With TPSS, we obtain for Cd₄HgS₄Te (space group Imm2) a theoretical minimum direct band gap of 0.427 eV.
With r2SCAN+D3(BJ)-ATM, we obtain for AlAs₂In₆P₅ (space group R3m) a theoretical minimum direct band gap of 0.855 eV.
Calculations on foordite Nb₂O₆Sn ((001)-plane biaxial strain: -1.5%) with HSE06 hybrid DFT yield a theoretical minimum direct band gap of 2.571 eV.
Calculations on Cd₄Se₅TeZn₂ (space group P3m1) (at 0.5 GPa) with HSE06 hybrid DFT yield a theoretical minimum direct band gap of 0.777 eV.
With HSE12, we obtain for GeSi₂ (space group P-3m1) ((0001)-plane biaxial strain: -1.5%) a theoretical minimum direct band gap of 2.425 eV.
Calculations on S₅TeTiW₂ (space group Cm) with r2SCAN+D3(BJ) yield a theoretical minimum direct band gap of 0.455 eV.
With DD-r2SCANH, we obtain for delafossite LaCuO2 (space group R-3m) a theoretical minimum direct band gap of 4.736 eV.
Calculations on K₂PtSe₂ (space group Cmc2₁) with PBE0-1/3+SOC yield a theoretical minimum direct band gap of 3.796 eV.
Calculations on Cl₂O₂W (space group Pmc2₁) ((100)-plane biaxial strain: -3%) with M08-SO yield a theoretical minimum direct band gap of 5.352 eV. In the lab, unstrained Cl2O2W (Cc) shows a band gap of 2.8 eV (UV-vis diffuse reflectance).
Calculations on rutile MgF2 (space group P42/mnm) with rSCAN yield a theoretical minimum direct band gap of 8.085 eV. Measurements on it find an optical gap of 11.8 eV (single crystal, approximate one-photon absorption edge).
With DFT-LDA, we obtain for wolframite-type GaO₄Ta ((001)-plane biaxial strain: +2.4%) a theoretical minimum direct band gap of 3.510 eV.
With DFT (PBEsol), we obtain for Cd₃Mg₂Se₃Te₂ (space group R3m) (-3.6% uniaxial deformation along [0001]) a theoretical minimum direct band gap of 0.433 eV.
Calculations on AsBr₅K₂ (space group C2) with HSE06 hybrid DFT yield a theoretical minimum direct band gap of 2.903 eV.
Calculations on Al₂GaIn₂N₅ (space group R3m) with HSE06 hybrid DFT yield a theoretical minimum direct band gap of 1.935 eV.
Calculations on Sb₂Te₅ (space group Fdd2) with PBE0-1/3 yield a theoretical minimum direct band gap of 2.414 eV.
Calculations on BiCsF₄Fr₂H₂ (space group I4/mmm) with r2SCANh yield a theoretical minimum direct band gap of 3.256 eV.